{"formula": "Ga4BAs5", "sg": "I-4m2", "case": "+1% axial strain in the [100] direction", "xc": "r2SCAN+D4", "V/N [A^3/atom]": 20.7}
{"formula": "KAuC2", "sg": "P42/mmc", "xc": "DFT (LDA)", "V/N [A^3/atom]": 22.2}
{"formula": "PbSbO2Br", "sg": "I4mm", "xc": "DFT-PBEsol", "V/N [A^3/atom]": 19.1}
{"formula": "MgCd2BeSSe3", "sg": "Pm", "xc": "PET-OMAD-S (machine-learned potential)", "V/N [A^3/atom]": 23.7}
{"formula": "CuAl2-type FeSn2", "measured": "volume 18.92 Å³/atom (295 K, diffraction)", "xc": "DFT-PBEsol", "remark": "not the ground state", "V/N [A^3/atom]": 18.1}
{"formula": "ScCdNi4", "sg": "F-43m", "xc": "r2SCAN+SOC", "V/N [A^3/atom]": 13.2}
{"formula": "VRu3", "sg": "Pm-3m", "xc": "HISS", "V/N [A^3/atom]": 13.0}
{"formula": "MgCd3ZnTe5", "sg": "R3m", "xc": "DFT-PBEsol", "V/N [A^3/atom]": 32.7}
{"formula": "hexagonal MoP", "case": "+1.5% equibiaxial strain in (0001)", "measured": "unstrained MoP (P-6m2): volume 14.35 Å³/atom (diffraction)", "xc": "PET-OMAD-S (machine-learned potential)", "V/N [A^3/atom]": 14.3}
{"formula": "Hf3ZrMo2N6", "sg": "P-6m2", "xc": "MACE-MPA-0 (machine-learned potential)", "V/N [A^3/atom]": 11.2}
{"formula": "CdHgZn2S4", "sg": "R3m", "case": "-4.5% axial strain in the [11-20] direction", "xc": "Stillinger-Weber (force field)", "V/N [A^3/atom]": 21.9}
{"formula": "RbPtF6", "sg": "R-3m", "xc": "DFT-PBEsol", "remark": "doubtful: the cell's symmetry or starting geometry may have kept it from a lower structure", "V/N [A^3/atom]": 16.6}
{"formula": "wurtzite CdSe", "sg": "P63mc", "case": "-1% equibiaxial strain in (10-10)", "measured": "unstrained CdSe (P63mc): volume 28.05 Å³/atom (diffraction)", "xc": "mBEEF", "V/N [A^3/atom]": 29.0}
{"formula": "WPt2", "sg": "I4/mmm", "xc": "SCAN", "V/N [A^3/atom]": 15.0}
{"formula": "CsK3Au2Bi2", "sg": "Pm", "xc": "MACE-MPA-0 (machine-learned potential)", "remark": "doubtful: it relaxed to a cell whose proportions differ from the given one's by over 8%", "V/N [A^3/atom]": 39.1}
{"formula": "Zn3HfTi2N6", "sg": "C2/m", "xc": "PET-OMat-S (machine-learned potential)", "V/N [A^3/atom]": 10.8}
{"formula": "MgPdAgIn", "sg": "F-43m", "xc": "DFT-HSE06", "V/N [A^3/atom]": 17.7}
{"formula": "Ni4Zn3Al", "sg": "I4/mmm", "case": "at a pressure of 2.5 GPa", "xc": "SevenNet-0 (machine-learned potential)", "V/N [A^3/atom]": 11.9}
{"formula": "Nb3IrPd2", "sg": "P4/mmm", "xc": "DFT-r2SCAN", "V/N [A^3/atom]": 16.0}
{"formula": "LiAgSe", "sg": "Cmme", "xc": "DFT-PBEsol", "V/N [A^3/atom]": 21.1}
{"formula": "CO2", "sg": "P42/mnm", "case": "at a pressure of 6 GPa", "measured": "CO2 (Pa-3) at ambient pressure: volume 14.82 Å³/atom (150 K, diffraction)", "xc": "r2SCAN+D3(BJ)", "V/N [A^3/atom]": 10.7}
{"formula": "Cs4PdPtH4", "sg": "Cmmm", "xc": "DFT-PBEsol", "V/N [A^3/atom]": 25.2}
{"formula": "L12 ZrPt3", "measured": "volume 15.88 Å³/atom (diffraction)", "xc": "revTPSS", "V/N [A^3/atom]": 16.0}
{"formula": "InGa3As2Sb2", "sg": "R3m", "case": "+3% equibiaxial strain in (11-20)", "xc": "DFT-r2SCAN", "V/N [A^3/atom]": 28.4}
{"formula": "BaSrTiSe4", "sg": "P21/m", "xc": "DFT-HSE06", "V/N [A^3/atom]": 30.6}
{"formula": "W3V", "sg": "Cmcm", "xc": "DFT-PBEsol", "V/N [A^3/atom]": 15.0}
{"formula": "SrPdAuSi2", "sg": "I-4m2", "case": "-1.2% uniaxial strain along [110]", "xc": "DFT-PBEsol", "V/N [A^3/atom]": 18.6}
{"formula": "BaCaAg2P2", "sg": "P-3m1", "xc": "PET-MAD-S 1.6 (machine-learned potential)", "V/N [A^3/atom]": 23.4}
{"formula": "Ba2TiPbO6", "sg": "Amm2", "xc": "DFT-HSE06", "V/N [A^3/atom]": 14.4}
{"formula": "Nb2Ti2CN3", "sg": "P2/m", "xc": "SevenNet-0 (machine-learned potential)", "V/N [A^3/atom]": 10.4}
{"formula": "Mn2Pb3Se2Te3", "sg": "R3m", "xc": "SevenNet-l3i5 (machine-learned potential)", "remark": "not the ground state", "V/N [A^3/atom]": 28.9}
{"formula": "B6N5As", "sg": "Pmm2", "xc": "DFT-PBEsol", "V/N [A^3/atom]": 6.9}